Task: estimate the DFT-r2SCAN result for TlSc₃Zr₂N₄ (space group P6₃/mmc).
Answer: net magnetic moment 0.00 μB/atom

Q: What does DFT-r2SCAN give for the YZrNi₂ (010) surface (space group Pmn2₁) (spin-paired calculation)?
A: The surface energy is 1.33 J/m2.

Task: estimate the DFT-r2SCAN result for HfNi (space group Pnma).
Answer: net magnetic moment 0.00 μB/atom

Q: What does DFT-r2SCAN give for La₂Zr₄Ti₂N₉ (space group C2/m)?
A: The shear modulus is 113 GPa and the Young's modulus is 282 GPa.

Task: estimate the DFT-r2SCAN result for B2 NiAl (space group Pm-3m).
Answer: shear modulus 84 GPa and Young's modulus 219 GPa
In the lab, it shows a shear modulus of 70 GPa (single crystal, aggregate average of measured single-crystal constants) and a Young's modulus of 195 GPa (single crystal, scanning acoustic microscopy and depth-sensing indentation).

Task: estimate the DFT-r2SCAN result for orthorhombic ruthenium diboride.
Answer: bulk modulus 297 GPa
Experimentally, RuB2 (Pmmn) has a bulk modulus of 281 GPa (X-ray diffraction under pressure).

Task: estimate the DFT-r2SCAN result for the (211) surface of YCu4Au (space group F-43m).
Answer: surface energy 1.58 J/m2

Q: What does DFT-HSE06 give for Na₂Zn₇Sn₂As₈ (space group P4₂/nmc)?
A: The calculated band gap is 0.47 eV.

Q: What does r2SCAN+rVV10 give for NaScSnN₂ (space group P6₃mc)?
A: The shear modulus is 35 GPa and the Young's modulus is 91 GPa.

Q: What does DFT-r2SCAN give for the Ti₂FeCo₃GaGe (011̄5) surface (space group R3m)?
A: The surface energy is 2.36 J/m2.

Task: estimate the DFT-r2SCAN result for Co₃Cu₅C (space group P3̄m1) (spin-paired calculation).
Answer: volume 10.4 Å³/atom

Q: What does HSE06+D3 give for Mg₇Ga₈SnSe₁₂S₈ (space group P1̄)?
A: The formation energy is -1.06 eV/atom.

Task: estimate the DFT-r2SCAN result for the Li₂HgIn₂S₅ (010) surface (space group Cm).
Answer: surface energy 0.50 J/m2

Q: What does DD-r2SCANH with spin-orbit coupling give for Zn₃BeS₄ (space group R3m)?
A: The calculated band gap is 4.42 eV.

Q: What does r2SCAN+rVV10 give for BaTiN₂ (space group P2₁/c)?
A: The bulk modulus is 80 GPa.

Task: estimate the r2SCAN for the defects, against the other code's G0W0 band edges result for Ac₂Ti₃O₉ (space group I4/mcm).
Answer: n-type doping limit below G0W0's conduction-band bottom -0.21 eV